{"formula": "Al1 C2 N4 Na1", "sg": "Pbcn", "xc": "B3LYP", "ε(0)": 9}
{"formula": "rhombohedral bismuth triiodide", "xc": "r2SCAN+D4", "ε(0)": 12, "experiment": "static permittivity 54 (rhombohedral, in the basal plane)"}
{"formula": "La2 Mg1 O4", "sg": "Cmce", "xc": "DFT (r2SCAN)", "ε(0)": 35}
{"formula": "O6 Pb3 W1", "sg": "R3", "xc": "hybrid DFT (HSE06)", "ε(0)": 38}
{"formula": "NaSnCl3", "sg": "R3c", "xc": "r2SCAN+rVV10", "ε(0)": 10}
{"formula": "SrLa4Ti4O15", "sg": "P-3c1", "xc": "DFT (r2SCAN)", "ε(0)": 74, "experiment": "static permittivity 43.7 (ceramic, microwave frequency)"}
{"formula": "magnesium molybdate", "sg": "P-1", "xc": "DFT (r2SCAN)", "ε(0)": 5, "experiment": "MgMoO4 (C2/m): static permittivity 7 (polycrystal, microwave measurement)"}
{"formula": "NaCa2GdFe4Ti8O24", "sg": "Pmm2", "xc": "r2SCAN+U, with HSE06's ε∞", "ε(0)": 89}